Calculated properties

r²SCAN predicts that Y2CdSe4 [P2/c] has a formation energy per atom of -1.75 eV/atom.

GGA-PBE predicts that AuBe5-type ZrNi5 [F-43m] has a formation energy per atom of -0.33 eV/atom. Experimentally, it has a formation enthalpy of -210 kJ/mol.